| Formula | Symmetry | System | Theory | V/N [Å³ per atom] | experiment |
|---|---|---|---|---|---|
| Zn3MoN4 | Pmn21 | - | DFT-HSE06 | 12.2 | volume = 12.33 Å³/atom (295 K, diffraction) |
| CdZnTeSe | R3m, No. 160 | - | HSE06+D3 | 27.6 | - |
| Mg2GaSbN4 | Pmn21 | - | r2SCAN+rVV10 | 12.8 | - |
| LiDyW2O8 | P2/c, No. 13 | - | DFT-HSE06 | 12.2 | - |
| filled skutterudite CeRu4As12 | - | - | DFT-r2SCAN | 18.2 | - |
| AgCuCdSiSe4 | I-4 | - | DFT-r2SCAN | 24.0 | - |
| LaIr6B4 | P6/mmm, No. 191 | - | DFT-r2SCAN | 14.4 | - |
| Mg2AsN3 | Cmc21, No. 36 | - | rev-vdW-DF2 | 12.2 | - |
| La3Ga5SiO14 | P3, No. 143 | - | DFT-r2SCAN | 12.8 | - |
| langasite-type Sr3Fe3NbSi2O14 | - | - | r2SCAN+U | 13.4 | - |
| SrB2O4 | Pbcn, No. 60 | - | r2SCAN+rVV10 | 12.1 | volume = 12.26 Å³/atom (293 K, diffraction) |
| FeSe | P4/nmm, No. 129 | non-spin-polarized | r2SCAN+rVV10 | 18.1 | FeSe (P4/nmm): volume = 19.68 Å³/atom (293 K, diffraction) |
| ScSeS | C2/m, No. 12 | - | r2SCAN+rVV10 | 21.2 | - |
| Hf2Mn3Si | P63/mmc, No. 194 | - | DFT-r2SCAN | 15.1 | - |
| jervisite (NaScSi2O6) | - | - | DFT-HSE06 | 11.5 | volume = 11.38 Å³/atom (298 K, diffraction) |
| CdIn2GeAs4 | I-4, No. 82 | - | r2SCAN+rVV10 | 26.5 | - |
| NaBiO2 | C2/c, No. 15 | - | DFT-HSE06 | 15.8 | volume = 15.60 Å³/atom (diffraction) |
| monoclinic Nb12O29 | - | - | DFT-r2SCAN | 14.1 | volume = 13.96 Å³/atom (diffraction) |
| Mg2HgZn2Se5 | I-4m2 | - | DFT-r2SCAN | 25.4 | - |
| PdCu4 | Cmmm, No. 65 | - | DFT-r2SCAN | 12.2 | PdCu4 (P42/m): volume = 12.44 Å³/atom (diffraction) |
| Sc4SiS2 | Cmc21 | - | DFT-r2SCAN | 19.4 | - |
| yavapaiite-type BaGe(PO4)2 | - | - | r2SCAN0 | 12.9 | volume = 12.95 Å³/atom (293 K, diffraction) |
| Cu2InAlSeS3 | P1 | - | DFT-r2SCAN | 20.5 | - |
| HoPt3 | Pm-3m | - | DFT-r2SCAN | 16.9 | volume = 16.71 Å³/atom (diffraction) |
| ScZrN | P-6m2 | - | DFT-r2SCAN | 15.9 | - |
| NaAlTe2 | I4/mcm, No. 140 | - | DFT-r2SCAN | 29.4 | - |
| La2Ge2Se | R-3m, No. 166 | - | r2SCAN+D4 | 25.8 | - |
| CaRu2O6 | P-31m | - | DFT-r2SCAN | 12.7 | - |
| BaIn2Ge2 | P-3m1, No. 164 | - | DFT-PBEsol | 27.6 | - |
| BaSr(O2)2 | C2/m, No. 12 | - | DFT-r2SCAN | 15.6 | - |
| Mg3Ag3Ga8 | Immm, No. 71 | - | DFT-r2SCAN | 17.8 | - |
| RbAu5 | P6/mmm, No. 191 | - | DFT-r2SCAN | 22.0 | volume = 21.30 Å³/atom (diffraction) |